{"formula": "CsSr6Nb16O32", "sg": "Pmm2", "xc": "r²SCAN", "formation energy [eV per atom]": -2.82}
{"formula": "Al₂Si₂O₇", "sg": "#162", "xc": "r²SCAN", "atomic volume [Å³/atom]": 11.2}
{"formula": "CaLaAl₂O₅F", "sg": "#36", "xc": "r²SCAN", "total magnetic moment per atom [μB per atom]": 0.00}
{"formula": "La₃SiPI₂", "sg": "#11", "xc": "r2SCAN+rVV10", "atomic volume [Å³/atom]": 34.5}
{"formula": "Ca2BiI", "sg": "C2/c", "xc": "r2SCAN+rVV10", "ρ_calc [g/cm^3]": 5.00, "decomposition energy ΔE_d (compound minus competing phases) [meV atom⁻¹]": 8, "cohesive energy of the solid [eV per atom]": 3.48}
{"formula": "Mo3Sb", "sg": "Pm-3n", "xc": "GGA-PBEsol", "bulk modulus [GPa]": 240}
{"formula": "SrGa₁₂O₁₉", "sg": "#186", "xc": "HSE", "total magnetic moment per atom [μB per atom]": 0.00}
{"formula": "RbKPdTeO5", "sg": "Pmmn", "xc": "r²SCAN", "formation energy [eV per atom]": -1.33}
{"formula": "Nd3AcCu4O12", "sg": "Im-3", "xc": "r²SCAN", "formation energy [eV per atom]": -2.21}
{"formula": "NaSr₂SbTe", "sg": "#129", "xc": "r2SCAN+rVV10", "total magnetic moment per atom [μB per atom]": 0.00}
{"formula": "Ca₃VAs₃", "sg": "#62", "case": "(001)-oriented surface", "xc": "r²SCAN", "remark": "on (001), N next to Ca, H to As", "NH₃ dissociated-state energy with the fragments next to each other (r2SCAN meta-GGA) [eV]": -0.73}
{"formula": "NiPd₄Pt₈Al", "sg": "#166", "case": "(0001)-oriented surface", "xc": "r²SCAN", "γ_surf [J m⁻²]": 1.53}
{"formula": "Sr₆O₅Cl₂", "sg": "#166", "xc": "r2SCAN+rVV10", "shear elastic modulus [GPa]": 28, "E [GPa]": 70}
{"formula": "GdHf₃Ti₇TaO₂₄", "sg": "#6", "xc": "r²SCAN", "atomic volume [Å³/atom]": 11.9}
{"formula": "NiCoTaTe2", "sg": "Pnma", "xc": "r2SCAN+rVV10", "formation energy [eV per atom]": -0.32}
{"formula": "A15 V3Sb", "sg": "Pm-3n", "xc": "r²SCAN", "ρ_calc [g/cm^3]": 7.72, "decomposition energy ΔE_d (compound minus competing phases) [meV atom⁻¹]": -64, "cohesive energy of the solid [eV per atom]": 4.39, "density of states at the Fermi energy [per eV per atom]": 0.42}
{"formula": "Sr₃LaH₉", "sg": "#156", "xc": "r²SCAN", "ρ_calc [g/cm^3]": 3.49, "cohesive energy of the solid [eV per atom]": 2.99}
{"formula": "hcp Fe", "sg": "#194", "case": "(10-12)-oriented surface", "xc": "r²SCAN", "remark": "perhaps lowered by a distortion", "γ_surf [J m⁻²]": 1.63, "measured": "Fe (phase not stated): mean surface energy = 1.95 J/m² (solid-vapor surface)"}
{"formula": "Ru₂TaIn", "sg": "#225", "case": "start: HSE06", "xc": "GW (G0W0@HSE06)", "theoretical bandgap [eV]": 0.05}
{"formula": "PdTiF₈", "sg": "#5", "xc": "r2SCAN+rVV10", "shear elastic modulus [GPa]": 23, "E [GPa]": 58}
{"formula": "SmMnO₃", "sg": "#62", "xc": "r2SCAN+U", "bulk modulus [GPa]": 164, "measured": "bulk modulus = 149 GPa (orthorhombic perovskite, 300 K, synchrotron powder XRD in diamond anvil cell)"}
{"formula": "TaCoGe", "sg": "F-43m", "xc": "r²SCAN", "atomic volume [Å³/atom]": 15.1}
{"formula": "ThGeO", "sg": "#129", "xc": "r²SCAN", "ρ_calc [g/cm^3]": 8.72, "decomposition energy ΔE_d (compound minus competing phases) [meV atom⁻¹]": 195, "cohesive energy of the solid [eV per atom]": 6.46, "density of states at the Fermi energy [per eV per atom]": 0.17}
{"formula": "Sr₄Zr₃Ti₃O₁₆", "sg": "#119", "xc": "r²SCAN", "ρ_calc [g/cm^3]": 5.07, "cohesive energy of the solid [eV per atom]": 6.72}